Compound  Symmetry  System  Theory  Volume per atom [Å³/atom]  lab value
La3 Li1 O1  Pm-3m, #221  without spin polarization  r2SCAN  27  -
SrZnSnS4  Ama2  -  r2SCAN+rVV10  25  -
Cl4 Ga1 Hg1  P-1, #2  -  r2SCAN+D4  27  -
H2 Pd2 Pt1  C222<sub>1</sub>, #20  -  PBEsol  10  -
Rh1 Si2 Y1  Cmcm, #63  -  r2SCAN  18  -
β-PbF<sub>2</sub>  -  -  HSE06  18  volume 17.46 Å³/atom (diffraction)